hexagonal Hf2W2CN3 (space group No. 187) by PBEsol -> ΔE_f -0.9 eV per atom
orthorhombic Ni2Fe3 (space group No. 71) by MACE-MPA-0 (machine-learned potential) (remark: without LO-TO splitting) -> highest phonon wavenumber at q = 0 (without LO–TO splitting) 228 cm⁻¹
Pt (space group Fm-3m) by PBE -> N(E) within ~0.2 eV of E_F 1.890 states/eV per atom, Fermi velocity averaged over the Fermi surface 4.130 10⁵ m/s, G_Hill 65.29 GPa, E_Hill 180.3 GPa, C11 316.4 GPa, C12 219.4 GPa; vs experimental value: shear modulus = 60.9 GPa (fcc), Young's modulus = 173 GPa (fcc), C11 = 347 GPa (cubic, single crystal, 298 K), C12 = 251 GPa (fcc)
PbHgBr4, two-dimensional structure by WC -> ΔE_f -0.9 eV per atom
orthorhombic Ni2AlAs (space group No. 31), biaxially strained by +1.6% in the (001) plane by LDA -> average volume per atom 13 Å³ per atom
rock-salt GaP (space group Fm-3m) by MS2 -> average volume per atom 17 Å³ per atom; vs experimental value: GaP (F-43m): volume = 20.24 Å³/atom (diffraction)
trigonal WSTe (space group No. 164), biaxially strained by -1.5% in the (0001) plane by PBE0 -> theoretical band-gap energy 1.3 eV
PdNi3 (space group Cmmm), -0.5% uniaxial strain along [001] by MEAM (force field) -> average volume per atom 12 Å³ per atom
monoclinic ordered Ga0.5Al1.5O3 (space group No. 8), uniaxial strain ∥ [001]: +0.8% by PW91 -> average volume per atom 10 Å³ per atom
orthorhombic SrCaNb2O6 (space group No. 44) by SevenNet-l3i5 (machine-learned potential) -> bulk elastic modulus 164 GPa
HfPt2SSe5, two-dimensional structure, +2% uniaxial strain along the shortest lattice vector by HSE06@PBE (remark: doubtful) -> conduction band minimum below the vacuum level 4.6 eV
HfTiO4 (space group Pmmn) by PBEsol -> minimum optical phonon frequency ω_min at the Γ point (imaginary modes negative) -145.5 cm⁻¹, orientationally averaged electronic relative permittivity ε_r,∞ 6.732, zero-frequency electronic refractive index (directional average) 2.595; vs experimental value: HfTiO4 (orthorhombic, Pbcn): refractive index = 2.08 (film, at 550 nm, as deposited, XPS Hf:Ti 0.48:0.52)
orthorhombic MnFePtNi5 (space group No. 38) by PBE -> N(E) within ~0.4 eV of E_F 0.817 states/eV per atom, degree of spin polarisation around E_F -27.64 %, maximum atom-resolved spin moment 3.438 μB
trigonal ZrSi7C8 (space group No. 156) by r2SCAN -> ΔE_f -0.3 eV per atom
Zr6BiSb (space group P-6m2) by SevenNet-l3i5 (machine-learned potential) -> average volume per atom 23 Å³ per atom
K2NiF4-type K2MnF4, biaxially strained by -0.5% in the (001) plane by PBEsol -> maximum atom-resolved spin moment 4.055 μB, total energy per atom referenced to zero strain 0.202 meV atom⁻¹, average in-plane normal stress (+ tensile, − compressive) -0.412 GPa; vs experimental value: unstrained K2MnF4 (K2NiF4 type, I4/mmm): ordered moment = 4.54 μB (single crystal, for Mn, 4.2 K, neutron scattering)
Na5LiS6 (space group Amm2), at 0.5 GPa by PBE (remark: without LO-TO splitting) -> highest phonon wavenumber at q = 0 (without LO–TO splitting) 455 cm⁻¹
B2NP (space group P-6m2) by MACE-MPA-0+D3(BJ) (machine-learned potential) -> minimum optical phonon frequency ω_min at the Γ point (imaginary modes negative) -269.2 cm⁻¹
InGaSe2 (space group R3m), +4.5% uniaxial strain along [1-100] by LDA -> total energy per atom referenced to zero strain 11.00 meV atom⁻¹, uniaxial stress (+ tensile, − compressive) 3.002 GPa
orthorhombic FeCoPdNi (space group No. 47), -3% [100] uniaxial strain, lateral dimensions fixed by PBE -> net magnetization 1.4 μ_B/atom; vs experimental value: unstrained FeCoPdNi (alloy, Fm-3m): saturation moment per atom = 1.453 μB (50 K, isothermal magnetization)
orthorhombic RbNa5S6 (space group No. 38) by AM05 -> ΔE_f -0.9 eV per atom
HgVAl4Se8 (space group F-43m) by PET-OMat-S (machine-learned potential) -> minimum optical phonon frequency ω_min at the Γ point (imaginary modes negative) 53.98 cm⁻¹
Ti3IrSi4 (space group Pm), -1.6% biaxial strain in the (001) plane by PET-OMat-S (machine-learned potential) -> total energy per atom referenced to zero strain 5.290 meV atom⁻¹, average in-plane normal stress (+ tensile, − compressive) -3.576 GPa
GeBi2S4, two-dimensional structure by r2SCAN (remark: doubtful) -> conduction band minimum below the vacuum level 6.1 eV